Calculated properties

compound, symmetry, system, functional, computed direct band gap [eV], experimental value
lithium oxychloride (Li3OCl), Pm-3m, +0.75% biaxial strain in the (111) plane, hybrid DFT (HSE06), 6.432, -
TlTaS3, Pnma, "+2.25% uniaxial strain along [100], other dimensions held", DFT (PBEsol), 0.348, "unstrained TlTaS3 (chain structure of edge-sharing double octahedra, Pnma): band gap = 0.78 eV (powder, optical measurement)"
Zn2CdO3, Cmc21, +3% biaxial strain in the (001) plane, HSE06@PBE, 1.838, -
spinel Lu2CdS4, -, -1.6% biaxial strain in the (001) plane, HSE06@PBE, 2.131, "unstrained Lu2CdS4 (Fd-3m): band gap = 2.5 eV (powder, 300 K, optical)"